Task: estimate the HISS result for NiAs-type ScTe (space group P63/mmc) (+2% biaxial strain in the (11-20) plane).
Answer: calculated band gap 0.00 eV

Task: estimate the HSE result for InAlP₂ (space group #122).
Answer: calculated band gap 2.35 eV
When In0.5Al0.5P (zincblende random alloy, F-43m) is measured, the smallest direct gap is 2.6 eV (film, low-temperature optical absorption).

Task: estimate the r²SCAN result for corundum-type vanadium trioxide.
Answer: calculated band gap 0.00 eV
As measured, V2O3 (monoclinic, antiferromagnetic insulator, C2/c) has a band gap of 0.75 eV (single crystal, optical conductivity).

Task: estimate the MS0 result for MgZn₃Zr₄Rh₄ (space group #107).
Answer: calculated band gap 0.00 eV